DFT results

When Co6Fe3Al2In (Immm) (-2.25% uniaxial strain along [100], other dimensions held) is calculated with PBEsol, the mean NN distance is 2.406 angstrom, the shortest bond length from In to its first coordination sphere is 2.500 angstrom and the distance from indium to the furthest atom in its first coordination sphere is 2.874 angstrom.
When ordered Sr$_{2}$Sn$_{0.75}$Ge$_{0.25}$P$_{2}$ (P1) is calculated with vdW-DF, the calculated band gap is 0.7 eV.
We ran revTPSS on rhombohedral LaCuO$_{3}$ and found that its DOS near E$_{F}$ (about ±0.2 eV) is 0.275 states/eV per atom.
We ran PET-MAD-S 1.6 (machine-learned potential) on Rb$_{2}$NaAuH$_{6}$ (I4/mmm) and found that its elastic tensor component C$_{44}$ is 11.29 GPa, its Hill-averaged Poisson ratio is 0.160, its polycrystalline longitudinal sound velocity is 2.877 km/s, its polycrystalline transverse sound velocity is 1.830 km/s and its Debye temperature from elastic constants is 231.8 K.
When HfSn$_{2}$PtSe$_{8}$ (P2/m) is calculated with PET-OMat-S+D3(BJ) (machine-learned potential) (remark: without LO-TO splitting), the highest-frequency Γ mode without LO–TO splitting is 229 cm-1.
When Mg$_{3}$HfTi$_{2}$Ag$_{6}$ (Cmmm) is calculated with MACE-MPA-0 (machine-learned potential), the bulk modulus is 81 GPa.
When InGaS3 (P61) is measured, the band gap is 2.73 eV (imaging spectroscopic ellipsometry). When InGaS$_{3}$ (Cmc2$_{1}$) is calculated with DD-RSH-CAM, the calculated E$_{g}$^dir is 3.347 eV.
When In2Al2Se3Te (Pm) is calculated with HSE06+D3(BJ) (remark: doubtful: it includes the strain energy of another functional's geometry), the formation energy is -0.6 eV atom⁻¹.
We ran LDA on Al$_{2}$SbBi (P-4m2) (using the Ga$_{2}$SbBi cell parameters) and found that its G$_{H}$ is 27.71 GPa, its VRH-averaged elastic modulus E is 71.06 GPa, its elastic tensor component C$_{11}$ is 96.98 GPa, its elastic tensor component C$_{12}$ is 24.49 GPa and its elastic tensor component C$_{13}$ is 41.86 GPa.
We ran r²SCAN-L on ScAgZn$_{6}$ (P4/mmm) and found that its DOS near E$_{F}$ (about ±0.2 eV) is 0.291 states/eV per atom.
In experiments on unstrained WO3 (P21/c), the electron mass is 0.9 m_e (298 K, approximate value). We ran r2SCAN on WO$_{3}$ (P-42$_{1}$m) ((110) biaxial strain, ε = +0.5%) (remark: doubtful) and found that its effective mass of electrons is 0.36 m_0.
We ran LDA on V$_{6}$CrRu (Cmmm) (P = 20 GPa) and found that its DOS near E$_{F}$ (about ±0.2 eV) is 0.929 states/eV per atom.